Computed values

compound, space group, system, lab value, functional, volume [Å³/atom]
monoclinic Ge2 O6 Sn1, C2, -2.4% isotropic strain within the (001) plane, -, DFT-r2SCAN, 14.2
monoclinic ordered Sn0.6Si0.4, Cm, -2% isotropic strain within the (001) plane, -, GFN1-xTB (tight binding), 27.5
marcasite-type ruthenium diarsenide, -, under 8 GPa, RuAs2 (Pnnm) at ambient pressure: volume = 16.61 Å³/atom (diffraction), DFT-r2SCAN, 16.1
monoclinic ordered Ni2In1.5Al1.5, P2/m, uniaxially strained by -1.2% along [100], -, DFT-PBE, 16.0
cubic In2 Li1 Mg1, F-43m, under 1.5 GPa, -, PET-OMAD-S (machine-learned potential), 21.2
rhombohedral C1 Pb1 Se1 Sn1, R3m, under 2 GPa, -, PET-MAD-S 1.6 (machine-learned potential), 25.1
bcc gold, -, -, "Au (Fm-3m): volume = 16.88 Å³/atom (293 K, diffraction)", EAM (force field), 16.7
trigonal Ag1 I2 Rb1, P-3m1, under 2 GPa, -, DFT-r2SCAN, 34.9
orthorhombic ordered W0.75Mo0.25O3, Pmm2, -, -, DFT-PBE, 14.4
CoNi2Al3, P4/mmm, -, -, PET-MAD-S 1.6 (machine-learned potential), 11.6
monoclinic bismuth titanate (Bi4Ti3O12), C2/m, under 4 GPa, Bi4Ti3O12 (Fmmm) at ambient pressure: volume = 12.97 Å³/atom (diffraction), PET-MAD-S 1.6 (machine-learned potential), 12.4
cubic ordered Al0.75Ga0.25N, Pm-3m, +1.5% isotropic strain within the (001) plane, -, LAK, 8.8
rhombohedral Ni1 Ru1 Si4, R-3m, under 2.5 GPa, -, rev-vdW-DF2, 14.1
Sr2Pd5Cd5, P-6m2, +1.2% biaxial strain in the (0001) plane, -, PET-OMAD-S (machine-learned potential), 21.0
tetragonal zirconium dioxide, -, -, volume = 11.13 Å³/atom (diffraction), revPBE, 11.7
rock-salt ZrN, Fm-3m, -3% biaxial strain in the (001) plane, unstrained ZrN (Fm-3m): volume = 11.99 Å³/atom (diffraction), DFT-PBEsol, 11.2